rVV10 run on WMoS6 [Amm2], +1.5% biaxial strain in the (001) plane finished: volume = 22.8 Å³/atom
DFT-HSE06 run on In3GaN4 [Pm, No. 6] finished: calculated band gap = 1.07 eV
DFT-PBE run on tin(IV) selenide (SnSe2), freestanding sheet, biaxial strain ε∥ = +2.4% (remark: without LO-TO splitting) finished: highest zone-center phonon frequency = 238 cm-1
DFT-PBEsol run on Cs2TaNbO6 [P4/mmm, No. 123] finished: formation energy = -2.46 eV/atom
revPBE+D3(BJ) run on Ge3CO8 [Cmmm, No. 65] (remark: doubtful: it includes the strain energy of another functional's geometry) finished: formation energy = -0.82 eV/atom
PBE+D3(BJ) run on As2SeTe2 [R3m, No. 160] finished: shear modulus (Hill average) = 32.11 GPa, Young's modulus (Hill average) = 79.70 GPa, energy relative to the C2/m structure = -43.62 meV/atom, Poisson's ratio (Hill average) = 0.241
DFT-r2SCAN run on ε-hafnium dihydride finished: volume = 8.6 Å³/atom; vs experiment: volume = 8.79 Å³/atom (diffraction)
PET-MAD-S 1.6 (machine-learned potential) run on Rb2CuBiF6 [P4/mmm] finished: shear modulus (Hill average) = 19.10 GPa, Young's modulus (Hill average) = 49.75 GPa, elastic constant C11 = 126.8 GPa, elastic constant C12 = 29.36 GPa, elastic constant C13 = 22.69 GPa, elastic constant C33 = 38.38 GPa
DFT-PBE run on HfVS4, freestanding sheet, uniaxial strain εyy = +0.8%, y in-plane and ⊥ shortest lattice vector finished: net magnetic moment = 0.17 μB/atom
DFT-PBEsol run on Cu2ZnSnSe4 [I-42m], -0.8% biaxial strain in the (001) plane finished: volume = 22.6 Å³/atom; vs experiment: unstrained Cu2ZnSnSe4 (I-42m): volume = 22.93 Å³/atom (diffraction)
DFT-PBEsol run on FeCoB2 [Pmn21, No. 31], (010) biaxial strain, ε = -0.75% finished: net magnetic moment = 0.27 μB/atom
rev-vdW-DF2 run on InAlSeTe [P3m1, No. 156], (0001) biaxial strain, ε = +1.6% finished: calculated smallest direct gap = 0.343 eV
DFT (LDA) run on CSi3 [R3, No. 146] finished: calculated smallest direct gap = 0.799 eV
rigid-ion Morse (force field) run on Sr2ZrSnO6 [Pmm2, No. 25] (remark: doubtful) finished: volume = 14.0 Å³/atom
DFT-PBEsol run on Ru4Ge3C [R3, No. 146] finished: formation energy = 0.01 eV/atom
DFT-PBEsol run on ZrPtSSe3, freestanding sheet (remark: doubtful) finished: ionization energy = 5.42 eV
PBE0 run on Sn3ZnO4 [C2/m] finished: calculated band gap = 2.23 eV
PBE+D3(BJ) run on AlB3N4 [Imm2, No. 44] finished: lattice constant a = 2.641 Å, lattice constant c = 4.717 Å, density = 2.452 g/cm³, mean distance to the nearest neighbour = 1.501 Å
DFT-PBEsol run on BaSrTiSnO6 [F-43m, No. 216] finished: static dielectric constant = 41.9
DFT-PBEsol run on zirconium(IV) sulfide (ZrS2) [P21/c, No. 14], (001) biaxial strain, ε = +1.2% finished: longest distance from Zr to its first shell of neighbours = 2.684 Å, strain normal to the (001) plane = -1.224 %
DFT-HSE06 run on GeSi3 [P3m1, No. 156], (10-10) biaxial strain, ε = -2% finished: calculated band gap = 0.64 eV
DFT (LDA) run on Ga5AlN6 [R3, No. 146], (0001) biaxial strain, ε = -0.8% finished: hole mass (harmonic mean over directions) = 0.520 m_e
DFT-PBE run on Ag8Cu7Al [P3m1], +1.5% uniaxial strain along [11-20] finished: energy relative to the unstrained cell = 0.571 meV/atom, uniaxial stress, positive in tension = 0.940 GPa
SCAN run on Pt4S3Se3Te2 [Pm, No. 6] finished: density of states within about 0.4 eV of the Fermi level = 0.194 states/eV per atom